Calculated properties

Calculations on rhombohedral MgNiO<sub>2</sub> (R-3m, rhombohedral) with PBEsol yield a computed bandgap energy of 1.0 eV.

Calculations on rock-salt SnTe (Fm-3m, cubic) with HSE06 yield a computed bandgap energy of 0.2 eV. In experiments on SnTe (Fm-3m), the band gap is 0.18 eV.

With PBEsol, we obtain for orthorhombic LaPt<sub>2</sub>GeSi (Pmm2, orthorhombic) a computed bandgap energy of 0.0 eV.

With PBE, we obtain for tetragonal TiWRu<sub>2</sub> (P4/mmm, tetragonal) (+3% biaxial strain in the (001) plane) a computed bandgap energy of 0.0 eV.

With optB88-vdW, we obtain for CuAu-ordered Ga<sub>2</sub>SbAs (P-4m2, tetragonal) (-0.8% biaxial strain in the (100) plane) a computed bandgap energy of 0.0 eV. When unstrained GaAs0.5Sb0.5 (alloy, F-43m) is measured, the band gap is 0.81 eV.

With revTPSS, we obtain for MgCu2SiSe4 (Pmn21) (-1.5% uniaxial strain along [100]) a computed bandgap energy of 1.1 eV.

Calculations on Mg2ZrO4 (Imma) (+3% uniaxial strain along [010]) with HSE06@PBE yield a computed bandgap energy of 6.0 eV.

Calculations on trigonal ZrNb<sub>3</sub>Mo<sub>2</sub>N<sub>6</sub> (P3m1, trigonal) (+2.4% biaxial strain in the (0001) plane, other dimensions held) with PBE yield a computed bandgap energy of 0.0 eV.

Calculations on a sheet of Sb2S3 (-1% biaxial strain in its plane) with HSE06 yield a computed bandgap energy of 2.1 eV.

Calculations on cubic KNbO<sub>3</sub> with PBEsol0 yield a computed bandgap energy of 3.4 eV.

With r2SCAN, we obtain for PbSi5C6 (P3m1) (remark: doubtful: so small a gap may close between the k-points) a computed bandgap energy of 0.1 eV.

Calculations on hcp Re (+2% biaxial strain in the (11-20) plane) with PBE yield a computed bandgap energy of 0.0 eV. Experiment gives unstrained Re (P63/mmc) a band gap of 0 eV (a metal, no gap).

Calculations on BiAlO3 (P63/mmc) with HSE06@PBE yield a computed bandgap energy of 2.5 eV.

With RPBE, we obtain for hexagonal SrSnSe<sub>3</sub> (P6<sub>3</sub>mc, hexagonal) a computed bandgap energy of 0.0 eV.

With GW (G₀W₀@PBEsol), we obtain for monoclinic HfO2 (P21/c) a computed bandgap energy of 5.7 eV. Experiment gives it a band gap of 5.8 eV (monoclinic).

With HSE06, we obtain for a 2D form of Bi<sub>2</sub>Te<sub>2</sub>Se a computed bandgap energy of 1.4 eV.